Calculated properties

PET-OMat-S (machine-learned potential) gives the palladium antimonide PdSb2 (space group C2/c) (remark: without LO-TO splitting) a maximum zone-center phonon frequency (no LO-TO splitting) of 205 cm^-1.

Experimentally, InF3 (R-3c) has a volume of 15.19 Å³/atom (diffraction). DFT-r2SCAN gives InF3 (space group R-3c) an average volume per atom of 14.8 Å³ per atom.

DFT-PBEsol gives A7 Sb (+2.4% (0001) biaxial strain, out-of-plane dimension fixed) a min. optical phonon freq. at Γ (imag. as negative) of 82.48 cm^-1.

When unstrained Ni (Fm-3m) is measured, the volume is 10.94 Å³/atom (293 K, diffraction). MACE-MPA-0 (machine-learned potential) gives Ni (space group Fm-3m) (-0.8% [001] uniaxial strain) an average volume per atom of 10.9 Å³ per atom.

PET-OMat-S (machine-learned potential) gives the gold manganese silicide AuMnSi (space group F-43m) a Hill-averaged shear modulus G_H of 23.96 GPa, a VRH-averaged elastic modulus E of 66.47 GPa, a stiffness matrix element C11 of 116.8 GPa, a stiffness matrix element C12 of 89.14 GPa, a stiffness matrix element C44 of 34.64 GPa and a ν (Hill average) of 0.387.

PET-OMat-S (machine-learned potential) predicts that ordered AlP0.8As0.2 (space group I-4) has a B_0 of 80 GPa.

DFT (LDA) gives WPF (space group P-6m2) an average DOS within approximately ±0.2 eV of the Fermi level of 0.903 states/eV per atom.

HSE06@PBE predicts that W2TeO9 (space group Cmmm) has a calculated direct gap E_g,dir of 3.097 eV.

DFT (LDA) predicts that theta-CuGa2 has a min. optical phonon freq. at Γ (imag. as negative) of 75.30 cm^-1.

HSEsol gives BSbO4 (space group P3_121) a calculated direct gap E_g,dir of 4.066 eV.

PW91 predicts that a free-standing 2D crystal of ordered W0.5Mo0.5Te2 (biaxially strained in plane by +1.6%) (remark: doubtful: the k-points may have missed a band edge, or a crossing of bands) has an ionization potential of 4.93 eV.

DFT (LDA) gives Y2SbTe2S (space group P-3m1) an average DOS within approximately ±0.2 eV of the Fermi level of 0.550 states/eV per atom.

rev-vdW-DF2 gives AlB3N2As2 (space group P3m1) an average volume per atom of 12.7 Å³ per atom.

DFT-PBEsol gives B2 NiMn (space group Pm-3m) an average DOS within approximately ±0.2 eV of the Fermi level of 0.764 states/eV per atom, a Fermi-surface average of v_F of 3.536 10⁵ m/s, a near-E_F spin polarization of -64.16 %, a highest spin magnetic moment among all atomic sites of 3.428 μ_B, a Drude plasma energy ħω_p averaged over directions of 5.586 eV and an orientationally averaged ρλ figure of merit of 7.696 10⁻¹⁶ Ω m².

DFT-PBEsol gives HgMgSeTe (space group Pmm2) a CBM effective mass of 0.06 m0.

Experimentally, GaN (P63mc) has a = 3.19, c = 5.19 Å (hexagonal) and a density of 6.095 g/cm³. DFT-PBEsol predicts that wurtzite GaN has a unit-cell edge length a of 3.181 angstrom, a lattice parameter c of 5.184 angstrom, a D_calc of 6.120 g/cm³, an average distance from each atom to its closest neighbor of 1.945 angstrom and a min. NN distance for Ga of 1.945 angstrom.

Experimentally, WSSe (P3m1) has an optical gap of 1.89 eV (film, 1 layer, 4 K, reflectance contrast and photoluminescence). GFN1-xTB (tight binding) predicts that 2H-WSSe (+2% equibiaxial strain in (0001)) (remark: doubtful: it relaxed to a cell whose proportions differ from the given one's by over 8%) has a calculated electronic band gap of 1.41 eV.

As measured, unstrained CaMgC2O6 (R-3) has a highest zone-centre phonon of 1441 cm⁻¹ (295 K, Raman). DFT-PBEsol gives CaMgC2O6 (space group R-3) (on the lattice of CaCdC2O6) (remark: without LO-TO splitting) a maximum zone-center phonon frequency (no LO-TO splitting) of 1387 cm^-1.

DFT-PBEsol gives Ga3Al3N4P2 (space group Cm) (-1.2% equibiaxial strain in (001)) an average volume per atom of 13.3 Å³ per atom.

DFT-PBEsol gives CaSrSn2O6 (space group P4/mmm) (at 8 GPa) a min. optical phonon freq. at Γ (imag. as negative) of -219.3 cm^-1.

DFT-PBEsol predicts that NiCuIn (space group P3m1) (at 5 GPa) has a dilatation ΔV/V of -3.352 %.

DFT-HSE06 predicts that RbGeI3 (space group Pm-3m) has a calculated direct gap E_g,dir of 0.830 eV.

vdW-DF gives rhombohedral Al4C3 (+3% equibiaxial strain in (0001)) a total energy per atom referenced to zero strain of 25.08 meV per atom and a mean in-plane normal stress in the tension-positive convention of 10.46 GPa.

PET-OMat-S+D3(BJ) (machine-learned potential) predicts that ordered Ga0.75Al0.25As (space group Amm2) has an average volume per atom of 22.9 Å³ per atom.